{"compound": "rock-salt LuS", "space_group": "Fm-3m", "method": "DFT-r2SCAN", "E_form [eV/atom]": -2.1, "measured": "formation enthalpy = -416.6 kJ/mol (powder, 298 K, Knudsen effusion mass spectrometry with Gibbs-Duhem integration)"}
{"compound": "In4AlSbAs6", "space_group": "C222", "method": "PBE+rVV10L", "remark": "doubtful: it includes the strain energy of another functional's geometry", "E_form [eV/atom]": -0.1}
{"compound": "ordered Sn0.5Si0.125Ge0.375", "space_group": "Pm", "method": "DFT-PBEsol", "remark": "doubtful: it includes the strain energy of another functional's geometry", "E_form [eV/atom]": 0.1}
{"compound": "SiMoN2", "space_group": "R-3m", "method": "PET-OMAD-S (machine-learned potential)", "E_form [eV/atom]": -0.5}
{"compound": "ordered Zr0.25Hf0.75Si", "space_group": "Pmm2", "method": "PW91", "remark": "doubtful: it includes the strain energy of another functional's geometry", "E_form [eV/atom]": -0.5}
{"compound": "TaWMo2P4", "space_group": "Pmm2", "method": "PET-OMat-S (machine-learned potential)", "E_form [eV/atom]": -0.7}
{"compound": "AlSc2N3", "space_group": "Immm", "method": "DFT-PBEsol", "E_form [eV/atom]": -1.8}
{"compound": "Zn4S3Se", "space_group": "P3m1", "method": "DFT-PBEsol", "E_form [eV/atom]": -0.8}
{"compound": "Sn3Zn2O5", "space_group": "R-3m", "method": "DFT-PBEsol", "E_form [eV/atom]": -1.0}
{"compound": "Gd3AlO6", "space_group": "Cmc21", "method": "PBE+U", "E_form [eV/atom]": -3.8}
{"compound": "CsAlSiO4", "space_group": "P63", "method": "DFT-r2SCAN", "E_form [eV/atom]": -3.1}
{"compound": "zinc-blende GaSb", "space_group": "F-43m", "method": "PBE+D3(BJ)", "E_form [eV/atom]": -0.1, "measured": "formation enthalpy = -41.9 kJ/mol"}